Calculated properties

- chalcopyrite AgAlSe2: r2SCAN meta-GGA average volume per atom 24.6 Å³/atom; vs lab value: volume 23.83 Å³/atom (diffraction)
- tetragonal U3Si: optB88-vdW E_f -0.22 eV atom⁻¹; vs lab value: formation enthalpy -100 kJ/mol (fluorine bomb calorimetry)
- SrHfO3 (space group Pnma, no. 62): r2SCAN0 a-axis lattice constant 5.775 angstrom, cell length b 8.136 angstrom, cell length c 5.747 angstrom; vs lab value: a = 4.069 Å (perovskite, on the paper's own axes)
- hcp Re (space group P63/mmc): revPBE longitudinal sound speed 5.35 km/s, transverse sound velocity 2.88 km/s, Debye temp. 387 K; vs lab value: longitudinal speed of sound 5.3 km/s (polycrystal), transverse speed of sound 2.89 km/s (ultrasonic), Debye temperature 430 K (low-temperature value)
- fluorite CdF2 (space group Fm-3m, no. 225): B3LYP E_f -2.41 eV atom⁻¹; vs lab value: formation enthalpy -700 kJ/mol (298 K, thermochemical tables)
- L21 Ni2MnGa: PBE+D3 average volume per atom 11.8 Å³/atom
- tetragonal CsO2 (space group I4/mmm, no. 139): AM05 μ_spin(O) 0.32 μ_B
- YCrO4 (space group I41/amd): PBE+U average volume per atom 13.5 Å³/atom; vs lab value: volume 13.17 Å³/atom (diffraction)
- Tl2TeBr6 (space group P4/mnc, no. 128): revPBE (remark: it relaxed far from the starting structure) average volume per atom 42.4 Å³/atom; vs lab value: volume 33.10 Å³/atom (diffraction)
- hexagonal close-packed Ti: revTPSS compression modulus 121 GPa; vs lab value: bulk modulus 108.4 GPa (α (hcp), 293 K)
- pyrite-type NiSe2 (space group Pa-3): optB86b-vdW net magnetization 0.00 μB per atom
- α-BiTaO4: r2SCAN meta-GGA clamped-ion dielectric permittivity ε(∞) 5.35
- cubic Laves phase HfV2: HSE06+D3 average volume per atom 16.4 Å³/atom; vs lab value: volume 16.97 Å³/atom (diffraction)
- cubic VO, geometry optimized at the r²SCAN+U level: G₀W₀@r2SCAN computed energy gap 2.34 eV
- Cr2GaC (space group P63/mmc): SCAN μ_spin(Cr) 1.81 μ_B
- GdRh (space group Pm-3m, no. 221): HSEsol average volume per atom 20.0 Å³/atom; vs lab value: volume 20.27 Å³/atom (diffraction)
- orthorhombic ZnGeN2 (space group Pna21, no. 33): RPBE average volume per atom 12.0 Å³/atom; vs lab value: volume 11.40 Å³/atom (diffraction)
- rocksalt SrO (space group Fm-3m, no. 225): revPBE (remark: of the electrons alone, at long wavelengths) refractive index n 1.94, n_max − n_min 0.000; vs lab value: refractive index 1.87 (at 589.3 nm, 293 K)
- Th3Si2 (space group P4/mbm, no. 127): revTPSS average volume per atom 25.0 Å³/atom; vs lab value: volume 25.50 Å³/atom (diffraction)
- La5Ge3 (space group P63/mcm, no. 193): r2SCANh μ_spin(La) 0.16 μ_B
- MnPSe3 (space group R-3): optB86b-vdW (remark: in its own antiferromagnetic order) net magnetization 0.00 μB per atom
- ZnCo2O4 (space group Fd-3m): r2SCAN+U computed direct band gap 2.69 eV; vs lab value: ZnCo2O4 (Fd-3m): band gap 1.3 eV (film, x-ray photoemission and absorption with optical spectroscopy)
- Sr(NO3)2 (space group Pa-3, no. 205): revPBE a-axis lattice constant 8.128 angstrom; vs lab value: a = 7.781 Å (293 K, diffraction)
- hübnerite (MnWO4): r2SCAN+D4 (remark: with HSE06's ε∞) highest Γ phonon frequency (with NAC) 883 cm⁻¹
- Pb3Bi(PO4)3 (space group Cc, no. 9): DFT (PBE) computed energy gap 3.64 eV
- bcc Fe (space group Im-3m, no. 229): AM05 μ_spin(Fe) 2.15 μ_B; vs lab value: ordered moment 2.2 μB (for Fe, polarized neutron diffraction)
- CrB-type ScSi: MS2 E_f -0.78 eV atom⁻¹
- ZnWO4 (space group P2/c): HSEsol (remark: of the electrons alone, at long wavelengths) refractive index n 2.13, n_max − n_min 0.135; vs lab value: refractive index 2.2
- monoclinic CuO (space group C2/c): DFT (PBEsol) E_f -0.61 eV atom⁻¹; vs lab value: formation enthalpy -155 kJ/mol (298 K, rounded value given as exercise data)
- ScF3 (space group Pm-3m, no. 221): DFT (PBE) average volume per atom 16.8 Å³/atom; vs lab value: volume 16.15 Å³/atom (300 K, diffraction)
- D88 Ti5Si3: OFR2 a-axis lattice constant 7.416 angstrom, cell length c 5.086 angstrom; vs lab value: a = 7.475, c = 5.162 Å (D8_8)
- La4FeSb2Se10 (space group Pbcm): r2SCAN+rVV10 average volume per atom 25.2 Å³/atom; vs lab value: volume 25.19 Å³/atom (293 K, diffraction)